Calculated properties

## Ga₃CuLa [I-4m2, No. 119]
PET-MAD-S 1.6 (machine-learned potential) results
volume: 18.9 Å³/atom
experiment: Ga3CuLa (I4mm): volume 19.17 Å³/atom (293 K, diffraction)

## LiBS₂ [R3m, No. 160]
PBE+D3(BJ) results
volume: 14.6 Å³/atom

## RuHfSr₂O₆ [P4/mmm, No. 123], under 10 GPa
GGA-PBE results
volume: 12.6 Å³/atom

## NiPtSi [F-43m, No. 216]
SevenNet-l3i5 (machine-learned potential) results
volume: 14.1 Å³/atom

## α-GaN, under 6 GPa
PET-OMat-S (machine-learned potential) results
volume: 11.4 Å³/atom
experiment: GaN (P63mc) at ambient pressure: volume 11.52 Å³/atom (diffraction)

## In₃Ag₂Au₃Pd₄ [P-3m1, No. 164], under 12 GPa
r²SCAN results
volume: 16.1 Å³/atom

## Ga2SbBr [Cm]
r2SCAN+D3(BJ) results
volume: 29.1 Å³/atom

## ordered CdS₀.₂₅Se₀.₂₅Te₀.₅ [P3m1, No. 156], under uniaxial strain of -2% in the [0001] direction
Stillinger-Weber (force field) results
volume: 29.6 Å³/atom

## paraelectric CsH₂PO₄, biaxially strained by +0.75% in the (001) plane
PET-MAD-S 1.6 (machine-learned potential) results
volume: 14.7 Å³/atom
experiment: unstrained CsH2PO4 (P21/m): volume 14.67 Å³/atom (diffraction)

## ordered SnS₀.₂Se₀.₂Te₀.₆ [I4mm, No. 107], biaxially strained by +3% in the (110) plane
CHGNet 0.3.0 (machine-learned potential) results
volume: 31.8 Å³/atom

## cementite-type Cr₃C
r²SCAN results
volume: 9.5 Å³/atom

## FeLiP [P4/nmm, No. 129]
DFT-LDA results
volume: 12.6 Å³/atom

## ordered AlSe₀.₈₇₅S₀.₁₂₅ [P3m1, No. 156]
PET-MAD-S 1.6+D3(BJ) (machine-learned potential) results
volume: 24.5 Å³/atom

## VSe [Cmcm], +2% biaxial strain in the (001) plane
GGA-PBEsol results
volume: 17.0 Å³/atom
experiment: unstrained VSe (P63/mmc): volume 16.59 Å³/atom (diffraction)

## GaInNAs [P3m1, No. 156], under uniaxial strain of +2.4% in the [1-100] direction
GGA-PBEsol results
volume: 18.8 Å³/atom

## GaAlB2P4 [Pmm2]
GGA-PBE results
volume: 16.5 Å³/atom

## Sn₄Ni₃Co [R3, No. 146]
GGA-PBE results
volume: 16.3 Å³/atom

## Zn₅MgS₆ [R3, No. 146]
GGA-PBEsol results
volume: 19.8 Å³/atom

## SnZrSr₂O₆ [I4/m, No. 87], biaxially strained by -0.75% in the (001) plane
PET-MAD-S 1.6 (machine-learned potential) results
volume: 13.5 Å³/atom

## NiCo₂Si₆ [Fmmm, No. 69]
GGA-PBEsol results
volume: 12.6 Å³/atom

## Ge3Si [R3m]
PET-MAD-S 1.6 (machine-learned potential) results
volume: 22.1 Å³/atom

## RbMnP3O9 [R3]
PBE+U results
volume: 17.0 Å³/atom

## WSnS4 [Imma], -1% biaxial strain in the (001) plane
GGA-PBEsol results
volume: 22.0 Å³/atom

## AlMoB MAB phase, under 15 GPa
GGA-PBEsol results
volume: 10.8 Å³/atom
experiment: AlMoB (Cmcm) at ambient pressure: volume 11.61 Å³/atom (diffraction)